Computed values

## TeO2 (P43212)
hybrid DFT (HSE06) results
computed band gap: 4.2 eV
experiment: optical gap = 3.5 eV

## monoclinic LuTiO$_{3}$Br (No. 12), (001) surface plane, atoms: as cut, against: SiC
band alignment (HSE06, as a correction to r2SCAN) results
barrier for electrons from cubic SiC by HSE06: 0.98 eV
barrier for holes from cubic SiC by HSE06: 1.03 eV
limiting barrier from cubic SiC by HSE06: 0.98 eV

## pyrite-type iridium(IV) oxide, (100) surface plane
DFT (r2SCAN) results
work function: 5.5 eV

## hexagonal CeNi$_{4}$Zn (No. 187)
DFT (r2SCAN) results
density: 8.72 g/cm³
energy above competing phases: 54 meV/atom
cohesive energy: 4.31 eV/atom
states at Fermi level: 0.93 per eV per atom

## orthorhombic W$_{2}$Mo$_{3}$Si$_{3}$ (No. 72), (110) surface plane
DFT (r2SCAN) results
surface energy: 2.4 J/m²

## Rb2AgVSe4 (Fddd), neutral Ag vacancy, Ag-rich
r2SCAN+rVV10 results
formation energy: 1.2 eV

## hexagonal KNi$_{2}$In$_{9}$ (No. 191)
r2SCAN+rVV10 results
bulk modulus: 54 GPa

## hcp scandium (No. 194), (10-12) surface plane
r2SCAN+rVV10 results
surface energy: 1.4 J/m²

## Al17O21N3 (P1), Co on Al's site
the study of a defect (r2SCAN, against HSE06's band edges, with one trapped carrier's self-interaction removed) results
defect's formation energy in mid-gap, under the growth that favours it: 2.20 eV

## orthorhombic Sr$_{5}$Bi$_{2}$O$_{2}$ (No. 46)
DFT (r2SCAN) results
computed band gap: 1.5 eV

## schafarzikite-type MgSb$_{2}$O$_{4}$
an optimally tuned hybrid with spin-orbit coupling results
computed band gap: 4.1 eV

## Zr2Cu2In (P42/mnm), (001) surface
DFT (r2SCAN) results
surface energy: 1.9 J/m²

## L12 FePt$_{3}$ (No. 221)
DFT (PBEsol) results
formation energy: -0.2 eV per atom
experiment: formation enthalpy = -82.78 kJ/mol (high-temperature direct synthesis calorimetry)

## Na6PdSi2 (R-3m), (11-26) surface
DFT (r2SCAN) results
surface energy: 0.5 J/m²

## orthorhombic Ba$_{2}$Y$_{2}$O$_{5}$ (No. 55), (010) surface plane
DFT (r2SCAN) results
surface energy: 0.6 J/m²

## orthorhombic Zr$_{2}$AlSi (No. 38), (001) surface plane, sites: 1
RPA, on RPBE's structures results
adsorption energy of H in the RPA: -0.54 eV

## hexagonal Mg$_{6}$Cu$_{2}$In (No. 189)
DFT (r2SCAN) results
density: 3.72 g/cm³
energy above competing phases: 87 meV/atom
cohesive energy: 2.29 eV/atom
states at Fermi level: 0.34 per eV per atom

## BeZnSi2P4 (I-4)
HSE06's gap, shifted by Allen-Heine-Cardona theory (r2SCAN) and a learned potential's expansion (of a structure that only it relaxed) results
band gap at 300 K, with r2SCAN's phonons: 1.85 eV

## Pt7SnSi2 (I4/mmm), (116) surface
DFT (r2SCAN) results
work function: 5.2 eV

## SbSe2 (C2/m)
hybrid DFT (HSE06) results
computed least direct gap: 1.13 eV
computed band gap with spin-orbit coupling: 1.04 eV

## rhombohedral TiVC$_{2}$ (No. 166)
DFT (r2SCAN) results
net magnetic moment: 0.0 μB per atom

## cubic Fe$_{6}$NiGaN$_{2}$ (No. 225)
DFT (r2SCAN) results
formation energy: 0.0 eV per atom

## tetragonal CuZn$_{2}$GaS$_{4}$ (No. 82), (103) surface plane
DFT (r2SCAN) results
surface energy: 0.7 J/m²

## BaY2O4 (Pnma)
r2SCAN, Reuss's bound at 300 K results
Reuss bulk modulus at 300 K by r2SCAN: 118.8 GPa

## tetragonal BaMgSbF (No. 129)
DFT (r2SCAN) results
bulk modulus: 42 GPa

## rhombohedral MnV$_{15}$Si$_{8}$O$_{56}$ (No. 146)
DFT (r2SCAN) results
bulk modulus: 69 GPa

## rhombohedral Co$_{3}$GaSnS$_{2}$ (No. 166)
r2SCAN+rVV10 results
shear modulus: 78 GPa
Young's modulus: 195 GPa

## triclinic Cd$_{31}$NiSe$_{32}$ (No. 2)
DFT (r2SCAN) results
net magnetic moment: 0.0 μB per atom

## half-Heusler TiPtSn (No. 216)
r2SCAN+rVV10 results
density: 10.22 g/cm³
energy above competing phases: -245 meV/atom
cohesive energy: 5.73 eV/atom

## tangeite (CaCuVO$_{4}$(OH))
DFT (r2SCAN) results
elongation of the equilibrium shape: 1.04
flatness of the equilibrium shape: 1.19
share of the equilibrium shape on its main form of face: 30 %
mean surface energy of the equilibrium shape: 0.75 J/m²
formation energy of a 5 nm particle: -2.135 eV per atom
sphericity of the equilibrium shape: 0.91

## orthorhombic MgTi$_{2}$O$_{4}$ (No. 63), no spin
DFT (r2SCAN) results
density: 4.48 g/cm³
cohesive energy: 6.27 eV/atom
states at Fermi level: 0.331 per eV per atom
experiment: MgTi2O4 (spinel, Fd-3m): density = 4.05 g/cm³ (pycnometry)

## tetragonal La$_{16}$MgPd$_{15}$Sb$_{32}$ (No. 121)
r2SCAN+rVV10 results
density: 7.82 g/cm³
energy above competing phases: 12 meV/atom
cohesive energy: 4.52 eV/atom
states at Fermi level: 0.62 per eV per atom